Computed values

| Compound | Space group | System | Functional | Remark | Formation enthalpy [eV/atom] | measured |
|---|---|---|---|---|---|---|
| TaNbCN | Pmm2, #25 | - | r²SCAN | - | -0.9 | - |
| Hf2ZrSSe5 | Cm | - | LDA | doubtful: it includes the strain energy of another functional's geometry | -1.4 | - |
| Hg4TiGeSe8 | C2 | - | LDA | - | -0.4 | - |
| Sc2In3AlN6 | P2/m, #10 | - | GGA-PBE | doubtful: it includes the strain energy of another functional's geometry | -0.5 | - |
| Au3AlGa2Te6 | Cm, #8 | - | GGA-PBEsol | - | -0.2 | - |
| Sb4Te5Se | - | 2D form | PET-OMat-S+D3(BJ) (machine-learned potential) | - | 0.0 | - |
| GeSiO4 | C2221 | - | SCAN | doubtful: it includes the strain energy of another functional's geometry | -2.4 | - |
| Mn2SiGe | P2_1, #4 | - | GGA-PBEsol | doubtful: it includes the strain energy of another functional's geometry | -0.3 | - |
| SrCaTi2O6 | I-42m, #121 | - | r²SCAN | - | -3.4 | - |
| KAlF4 | I-4m2 | - | r2SCAN+rVV10 | - | -3.5 | - |
| NbW2S6 | Cm | sheet, 1 layer | rev-vdW-DF2 | doubtful: it includes the strain energy of another functional's geometry | -1.0 | - |
| Zn5S2Se2Te | Imm2, #44 | - | MACE-MPA-0 (machine-learned potential) | - | -0.7 | - |
| luzonite-type InGa3N4 | - | - | GGA-PBE | doubtful: it includes the strain energy of another functional's geometry | -0.2 | - |
| Ni2In3 | P-3m1 | - | GGA-PBEsol | - | -0.2 | formation enthalpy -0.215 eV per atom (at 298 K) |
| Fe3CoNi2 | C2/m, #12 | - | SevenNet-0 (machine-learned potential) | - | 0.0 | - |
| Al3InP2As2 | Fmm2 | - | PBE+D4 | doubtful: it includes the strain energy of another functional's geometry | -0.4 | - |